DFT results

Compound; Symmetry; Case; Functional; Remark; Result; lab value
Cu2InAlO4; P-3m1; -; PBE; -; "shear modulus (Hill average) 46.39 GPa; Young's modulus (Hill average) 125.1 GPa; elastic constant C11 183.9 GPa; elastic constant C12 80.94 GPa; elastic constant C13 96.64 GPa"; -
TaSiC2; P3m1; -; PET-MAD-S 1.6 (machine-learned potential); -; "shear modulus (Hill average) 95.12 GPa; Young's modulus (Hill average) 248.0 GPa; elastic constant C11 359.1 GPa; elastic constant C12 92.68 GPa; elastic constant C13 161.0 GPa; elastic constant C33 357.4 GPa"; -
WZ aluminum arsenide; -; -; SevenNet-l3i5+D3(BJ) (machine-learned potential); -; "shear modulus (Hill average) 29.71 GPa; Young's modulus (Hill average) 78.52 GPa; elastic constant C11 115.5 GPa; elastic constant C12 57.53 GPa; elastic constant C13 44.30 GPa; elastic constant C33 136.3 GPa"; AlAs (F-43m): shear modulus 44 GPa, Young's modulus 116 GPa
CuAu-ordered AlGaN2; P-4m2, #115; -; PBE; -; "shear modulus (Hill average) 110.2 GPa; Young's modulus (Hill average) 275.2 GPa; energy relative to the Pmn21 structure 9.68 meV/atom; Poisson's ratio (Hill average) 0.249; Vickers hardness (empirical estimate) 16.64 GPa"; -
FeMn2Ni5; Pmmm, #47; -; MEAM (force field); -; "shear modulus (Hill average) 68.63 GPa; Young's modulus (Hill average) 181.7 GPa; Poisson's ratio (Hill average) 0.324; longitudinal speed of sound in a polycrystal 5.620 km/s; transverse speed of sound in a polycrystal 2.871 km/s; elastic Debye temperature 424.9 K"; -
BaMgAsCl; P4/nmm; -; MACE-MPA-0 (machine-learned potential); -; "shear modulus (Hill average) 6.46 GPa; Young's modulus (Hill average) 18.26 GPa; elastic constant C11 40.39 GPa; elastic constant C12 36.46 GPa; elastic constant C13 20.75 GPa; elastic constant C33 89.12 GPa"; -
C5Ta4V; R-3m, #166; -; PET-OMAD-S (machine-learned potential); -; "shear modulus (Hill average) 167.9 GPa; Young's modulus (Hill average) 424.6 GPa; elastic constant C11 513.2 GPa; elastic constant C12 173.1 GPa; elastic constant C13 219.3 GPa; elastic constant C33 457.5 GPa"; -
AsBiLi2O6; R3, #146; -; MACE-MPA-0 (machine-learned potential); -; "shear modulus (Hill average) 24.18 GPa; Young's modulus (Hill average) 64.53 GPa; elastic constant C11 192.9 GPa; elastic constant C12 91.36 GPa; elastic constant C13 7.20 GPa; elastic constant C33 80.27 GPa"; -
Ga2InSb3; I-4m2, #119; -; PBEsol; doubtful; "shear modulus (Hill average) 21.55 GPa; Young's modulus (Hill average) 56.25 GPa; elastic constant C11 76.43 GPa; elastic constant C12 30.93 GPa; elastic constant C13 36.74 GPa; elastic constant C33 70.99 GPa"; -
beta-silicon nitride; -; -; r2SCAN; -; "shear modulus (Hill average) 131.4 GPa; Young's modulus (Hill average) 336.4 GPa; elastic constant C11 438.3 GPa; elastic constant C12 197.8 GPa; elastic constant C13 113.5 GPa"; shear modulus 122 GPa (ceramic, 298 K, hot-pressed with Y2O3 sintering aid), Young's modulus 310 GPa (β, ceramic, isotropic polycrystal), C11 433 GPa (β, single crystal), C12 195 GPa (single crystal, Brillouin scattering), C13 127 GPa (β, single crystal)
cesium germanium trichloride (CsGeCl3); R3m, #160; -; PBEsol; -; "shear modulus (Hill average) 10.34 GPa; Young's modulus (Hill average) 24.68 GPa; elastic constant C11 27.08 GPa; elastic constant C12 5.61 GPa; elastic constant C13 8.37 GPa; elastic constant C33 21.96 GPa"; -
Ti2NbAlC2; P3m1; -; SevenNet-0 (machine-learned potential); -; "shear modulus (Hill average) 74.01 GPa; Young's modulus (Hill average) 193.5 GPa; elastic constant C11 282.1 GPa; elastic constant C12 125.4 GPa; elastic constant C13 111.6 GPa; elastic constant C33 250.2 GPa"; -
CaTiO3; Pm-3m; -; PET-OMAD-S (machine-learned potential); -; "shear modulus (Hill average) 107.0 GPa; Young's modulus (Hill average) 268.6 GPa; elastic constant C11 355.0 GPa; elastic constant C12 96.79 GPa; elastic constant C44 94.37 GPa"; CaTiO3 (perovskite, Pnma): shear modulus 104 GPa (isotropic aggregate value)
BiSbTe3; Cc, #9; -; PET-MAD-S 1.6 (machine-learned potential); -; "shear modulus (Hill average) 7.24 GPa; Young's modulus (Hill average) 18.96 GPa; Poisson's ratio (Hill average) 0.309; longitudinal speed of sound in a polycrystal 1.979 km/s; transverse speed of sound in a polycrystal 1.040 km/s; elastic Debye temperature 105.5 K"; -
O3VY; Imma, #74; -; CHGNet 0.3.0 (machine-learned potential); -; "shear modulus (Hill average) 31.54 GPa; Young's modulus (Hill average) 88.18 GPa; Poisson's ratio (Hill average) 0.398; longitudinal speed of sound in a polycrystal 5.947 km/s; transverse speed of sound in a polycrystal 2.451 km/s; elastic Debye temperature 361.9 K"; -
Ruddlesden-Popper O4Sr2Zr; -; under 4 GPa pressure; PET-OMat-S (machine-learned potential); -; "shear modulus (Hill average) 72.70 GPa; Young's modulus (Hill average) 185.0 GPa; elastic constant C11 272.9 GPa; elastic constant C12 53.15 GPa; elastic constant C13 79.34 GPa; elastic constant C33 248.5 GPa"; -
BiGa4PSb2; I-4, #82; -; PET-OMat-S (machine-learned potential); -; "shear modulus (Hill average) 29.14 GPa; Young's modulus (Hill average) 72.30 GPa; elastic constant C11 74.01 GPa; elastic constant C12 33.60 GPa; elastic constant C13 32.61 GPa; elastic constant C33 72.68 GPa"; -
potassium magnesium fluoride (KMgF3); Pm-3m, #221; lattice fixed to that of KMnF3; SevenNet-0 (machine-learned potential); -; "shear modulus (Hill average) 27.02 GPa; Young's modulus (Hill average) 64.12 GPa; elastic constant C11 60.66 GPa; elastic constant C12 20.78 GPa; elastic constant C44 33.12 GPa; Poisson's ratio (Hill average) 0.186"; unstrained KMgF3 (cubic perovskite, Pm-3m): shear modulus 47 GPa, Poisson's ratio 0.233 (293 K, Hill average of single-crystal elastic constants, ultrasonic pulse)
BiHgMg; F-43m, #216; -; SevenNet-0 (machine-learned potential); -; "shear modulus (Hill average) 3.27 GPa; Young's modulus (Hill average) 9.58 GPa; elastic constant C11 47.46 GPa; elastic constant C12 43.55 GPa; elastic constant C44 4.62 GPa; Poisson's ratio (Hill average) 0.464"; -
Al4As5Ga2Sb; P3m1, #156; -; PET-OMat-S (machine-learned potential); -; "shear modulus (Hill average) 35.35 GPa; Young's modulus (Hill average) 88.77 GPa; elastic constant C11 109.9 GPa; elastic constant C12 38.83 GPa; elastic constant C13 29.86 GPa; elastic constant C33 127.7 GPa"; -
CGe5Si3Ta3; P3m1, #156; -; PET-OMat-S (machine-learned potential); -; "shear modulus (Hill average) 16.95 GPa; Young's modulus (Hill average) 47.70 GPa; elastic constant C11 89.19 GPa; elastic constant C12 67.27 GPa; elastic constant C13 89.54 GPa; elastic constant C33 183.8 GPa"; -
C3Si7; R3m, #160; -; PET-OMAD-S (machine-learned potential); -; "shear modulus (Hill average) 64.43 GPa; Young's modulus (Hill average) 164.7 GPa; Poisson's ratio (Hill average) 0.278; Vickers hardness (empirical estimate) 9.729 GPa; longitudinal speed of sound in a polycrystal 8.531 km/s; transverse speed of sound in a polycrystal 4.731 km/s"; -
Li2NbO6Ta; P4/m, #83; -; PET-OMat-S (machine-learned potential); -; "shear modulus (Hill average) 97.06 GPa; Young's modulus (Hill average) 238.0 GPa; elastic constant C11 235.3 GPa; elastic constant C12 104.8 GPa; elastic constant C13 46.15 GPa; elastic constant C33 465.2 GPa"; -
CuFe; P-6m2, #187; -; EAM (force field); -; "shear modulus (Hill average) 33.38 GPa; Young's modulus (Hill average) 92.46 GPa; elastic constant C11 186.3 GPa; elastic constant C12 138.3 GPa; elastic constant C13 75.45 GPa; elastic constant C33 253.7 GPa"; -